DFT results

HSE gives Rb3Na2CeF9 [P-3m1] a theoretical least direct gap of 3.26 eV and a theoretical band gap with spin-orbit coupling of 3.18 eV.
HSE predicts that pyrite-type MgO$_2$ has a theoretical least direct gap of 6.49 eV and a theoretical band gap with spin-orbit coupling of 6.35 eV. In the lab, MgO2 (Pa-3) shows an optical gap of 4.41 eV (nanostructure, UV-Vis absorption).
HSE predicts that cubic RbNbBr$_6$ [No. 216] has a theoretical least direct gap of 2.22 eV and a theoretical band gap with spin-orbit coupling of 2.12 eV.
r2SCAN+rVV10 gives trigonal NaInThCl$_6$ [No. 163] a theoretical least direct gap of 3.45 eV and a theoretical band gap with spin-orbit coupling of 3.36 eV.
HSE gives orthorhombic NaPtUS$_3$ [No. 63] a theoretical least direct gap of 1.25 eV.
HSE predicts that triclinic LiNpVO$_6$ [No. 2] has a theoretical least direct gap of 3.63 eV.
r²SCAN gives triclinic YNpO$_4$(OH)$_2$ [No. 2] a theoretical least direct gap of 1.37 eV and a theoretical band gap with spin-orbit coupling of 1.21 eV.
HSE gives monoclinic LiBaAlF$_6$ [No. 14] a theoretical least direct gap of 9.89 eV and a theoretical band gap with spin-orbit coupling of 9.86 eV.
HSE gives trigonal Cs$_3$Cu$_2$CdCl$_9$ [No. 164] a theoretical least direct gap of 0.84 eV.
HSE gives cuprosklodowskite (CuU$_2$Si$_2$O$_{10}$(OH)$_2$·6H$_2$O) a theoretical least direct gap of 4.14 eV and a theoretical band gap with spin-orbit coupling of 4.09 eV.
r2SCAN+rVV10 predicts that monoclinic AuSbSe$_3$ [No. 12] has a theoretical least direct gap of 0.46 eV and a theoretical band gap with spin-orbit coupling of 0.25 eV.
HSE predicts that trigonal SiP [No. 164] has a theoretical least direct gap of 2.64 eV and a theoretical band gap with spin-orbit coupling of 1.11 eV. As measured, SiP (Cmc21) has a band gap of 1.71 eV.
HSE gives LiAu2F8 [C2/m] a theoretical least direct gap of 1.01 eV and a theoretical band gap with spin-orbit coupling of 0.97 eV.
HSE predicts that tetragonal Ba$_3$IrO$_7$ [No. 127] has a theoretical least direct gap of 0.32 eV.
HSE predicts that cubic Na$_3$SbS$_4$ has a theoretical least direct gap of 3.14 eV, a theoretical band gap with spin-orbit coupling of 3.10 eV and a theoretical least direct gap with spin-orbit coupling of 3.13 eV.
HSE gives LiNpSn2Br8 [P2/m] a theoretical least direct gap of 3.22 eV.